Calculated properties

Within PBEsol, YVO3 in Imma is found to have a DOS near EF (about ±0.2 eV) of 0.536 states/eV per atom, a spin polarization near EF of 98.99 % and a largest on-site spin moment of 1.716 μ_B. Experiment gives YVO3 (low-temperature perovskite phase (below 75 K), Pnma) an ordered moment of 1.72 μB (single crystal, for V, neutron diffraction magnetic refinement).
Within SCAN, Fe7Ru in P-6m2 is found to have a DOS near EF (about ±0.2 eV) of 1.052 states/eV per atom.
orthorhombic HfTaSi₂ in Immm was studied in PBE, where its DOS near EF (about ±0.2 eV) equals 0.403 states/eV per atom and its average Fermi velocity equals 6.530 10⁵ m/s.
tetragonal MnFeNi₄Pd₂ in P-4m2 was studied in PBE, where its DOS near EF (about ±0.2 eV) equals 0.700 states/eV per atom, its spin polarization near EF equals -44.26 % and its largest on-site spin moment equals 3.504 μ_B.
Within revPBE, orthorhombic Nb₂VN₃ in Immm is found to have a DOS near EF (about ±0.2 eV) of 0.554 states/eV per atom, a spin polarization near EF of 28.60 % and a largest on-site spin moment of 1.290 μ_B.
Within revPBE, orthorhombic Ca₂AgSn in Amm2 (remark: doubtful: the k-mesh, or the interpolation on it, may be too coarse) is found to have a DOS near EF (about ±0.2 eV) of 0.538 states/eV per atom and an average Fermi velocity of 4.310 10⁵ m/s.
hexagonal Li₆CSe in P-6m2 was studied in PBEsol, where its DOS near EF (about ±0.2 eV) equals 0.107 states/eV per atom.
Within PBEsol, rhombohedral TiCrC₂ in R-3m (biaxial ε∥ = +1.6%, (0001) plane) is found to have a DOS near EF (about ±0.2 eV) of 0.559 states/eV per atom, an average Fermi velocity of 2.654 10⁵ m/s, a strain-induced change in total energy of 8.773 meV per atom and a ⟨σ∥⟩ (tension positive) of 9.533 GPa.
Within MS2, trigonal HfTiVN₃ in P3m1 (biaxial ε∥ = -1.6%, (10-10) plane) is found to have a DOS near EF (about ±0.2 eV) of 0.479 states/eV per atom.
Within PW91, epsilon-Hf₃N₂ (uniaxial strain ε = -2% along [0001]) is found to have a DOS near EF (about ±0.2 eV) of 0.303 states/eV per atom.
L21 TiAlRu₂ was studied in r2SCAN, where its DOS near EF (about ±0.2 eV) equals 0.856 states/eV per atom, its average Fermi velocity equals 3.410 10⁵ m/s, its G_VRH equals 100.5 GPa, its Hill-averaged Young's modulus equals 262.9 GPa, its elastic stiffness c11 equals 364.9 GPa and its elastic stiffness c12 equals 159.0 GPa.
Within PBE, Hf2AuCuSi4 in P-4m2 is found to have a DOS near EF (about ±0.2 eV) of 0.400 states/eV per atom.
Within PBE, tetragonal Ni₃AuIn₂ in I4mm is found to have a DOS near EF (about ±0.2 eV) of 0.662 states/eV per atom.
Within LDA, Mg2ScTa in Pmm2 (+0.8% biaxial strain in the (001) plane) is found to have a DOS near EF (about ±0.2 eV) of 0.871 states/eV per atom, a strain-induced change in total energy of 0.630 meV per atom and a ⟨σ∥⟩ (tension positive) of 0.866 GPa.
Within PBEsol, orthorhombic Fe₃NiB₂ in Fmm2 (-3% [001] uniaxial strain, lateral dimensions fixed) is found to have a DOS near EF (about ±0.2 eV) of 0.804 states/eV per atom, a spin polarization near EF of -22.64 %, a largest on-site spin moment of 1.928 μ_B and a longitudinal stress in uniaxial tension (+) or compression (−) of -14.59 GPa.
Within LDA, cubic Ga₄Sb₃P in P-43m is found to have a DOS near EF (about ±0.2 eV) of 0.039 states/eV per atom.
CaCdGe in P-62m (on the lattice of CaCdSn) was studied in WC, where its DOS near EF (about ±0.2 eV) equals 0.172 states/eV per atom.
Within PW91, trigonal Cs₂SnSiO₄ in P-3m1 (in the Cs₂PbSiO₄ lattice) is found to have a DOS near EF (about ±0.2 eV) of 0.412 states/eV per atom.
Within r2SCAN, tetragonal perovskite SRO in I4/mcm is found to have a DOS near EF (about ±0.2 eV) of 0.250 states/eV per atom, a spin polarization near EF of -85.84 % and a largest on-site spin moment of 1.431 μ_B. In experiments on SrRuO3 (perovskite, Pnma), the ordered moment is 1.4 μB (for Ru, neutron diffraction).
Within rSCAN, CoZnTe2 in P-3m1 is found to have a DOS near EF (about ±0.2 eV) of 0.716 states/eV per atom and an average Fermi velocity of 4.202 10⁵ m/s.
Within PBE, hexagonal PdPt₂ in P6₃/mmc (in the PdNi₂ lattice) is found to have a DOS near EF (about ±0.2 eV) of 1.539 states/eV per atom.
Zr2VRu3Si3 in Amm2 (+2% biaxial strain in the (001) plane) was studied in PBE, where its DOS near EF (about ±0.2 eV) equals 0.640 states/eV per atom, its spin polarization near EF equals 22.98 % and its largest on-site spin moment equals 0.993 μ_B.
Within PBEsol, a two-dimensional structure of WReS₄ is found to have a DOS near EF (about ±0.2 eV) of 0.292 states/eV per atom.
cubic Co₂FeAl in Fm-3m was studied in WC (remark: doubtful), where its DOS near EF (about ±0.2 eV) equals 0.266 states/eV per atom and its spin polarization near EF equals 65.50 %.